Calculated properties

PET-OMat-S (machine-learned potential) gives BaSrSbI (space group R3m) (remark: without LO-TO splitting) a highest zone-center phonon of 119 cm-1. PET-MAD-S 1.6 (machine-learned potential) predicts that RbTaAs2 (space group I-42d) (lattice fixed to that of KTaAs2) (remark: without LO-TO splitting) has a highest zone-center phonon of 340 cm-1. HSE predicts that BiTeF (space group P6_3mc) (+2% (0001) biaxial strain, out-of-plane dimension fixed) (remark: without LO-TO splitting) has a highest zone-center phonon of 210 cm-1. r²SCAN gives La2PtCu (space group Amm2) (-1.2% (100) biaxial strain) (remark: without LO-TO splitting) a highest zone-center phonon of 132 cm-1. PET-MAD-S 1.6 (machine-learned potential) gives Li5CuO2Te (space group P4/mmm) (remark: without LO-TO splitting) a highest zone-center phonon of 619 cm-1. PET-OMat-S (machine-learned potential) predicts that MgCu2WO6 (space group R3) (remark: without LO-TO splitting) has a highest zone-center phonon of 766 cm-1. WC predicts that MnTiF6 (space group Fm-3m) (remark: without LO-TO splitting) has a highest zone-center phonon of 618 cm-1. HSE predicts that InGaB2N4 (space group Amm2) (remark: without LO-TO splitting) has a highest zone-center phonon of 963 cm-1. GGA-PBEsol predicts that SnPtTe4 (space group Imma) (remark: without LO-TO splitting) has a highest zone-center phonon of 177 cm-1. Experimentally, unstrained BN (hexagonal, P63/mmc) has a highest zone-centre phonon of 1370 cm⁻¹ (Lorentz oscillator parameters from literature infrared data). GFN1-xTB (tight binding) predicts that BN (space group Fmm2) (under +2.25% shear between [001] and [100]) (remark: without LO-TO splitting) has a highest zone-center phonon of 1268 cm-1. r²SCAN gives YPd2Ge2 (space group I4/mmm) (remark: without LO-TO splitting) a highest zone-center phonon of 261 cm-1. LDA predicts that HfOsCoGa (space group F-43m) (remark: without LO-TO splitting) has a highest zone-center phonon of 210 cm-1. HSE06+D3 gives Hf2PtS6 (space group P-3m1) (+2% strain along the [11-20] axis, no transverse cell relaxation) (remark: without LO-TO splitting) a highest zone-center phonon of 349 cm-1. GGA-PBEsol predicts that MgGaAlSeS2Te (space group P1) (+0.8% (001) biaxial strain) (remark: without LO-TO splitting) has a highest zone-center phonon of 430 cm-1. SevenNet-0 (machine-learned potential) gives Cd3Hg2SeTe4 (space group R3m) (-2.4% (10-10) biaxial strain) (remark: without LO-TO splitting) a highest zone-center phonon of 150 cm-1. MACE-MPA-0 (machine-learned potential) predicts that TiGaB (space group P-6m2) (remark: without LO-TO splitting) has a highest zone-center phonon of 631 cm-1.